Calculated properties

zircon gadolinium vanadate; optB88-vdW; volume per atom 13.9 Å³ per atom [experiment: volume 13.63 Å³/atom (diffraction)]
cesium metavanadate (Pbcm, no. 57); r²SCAN; volume per atom 19.4 Å³ per atom [experiment: volume 19.11 Å³/atom (diffraction)]
LuFe2O4 (R-3m); r2SCAN+rVV10; volume per atom 11.9 Å³ per atom [experiment: volume 12.34 Å³/atom (diffraction)]
YRh2 (Fd-3m); SCAN; volume per atom 17.4 Å³ per atom [experiment: volume 17.29 Å³/atom (diffraction)]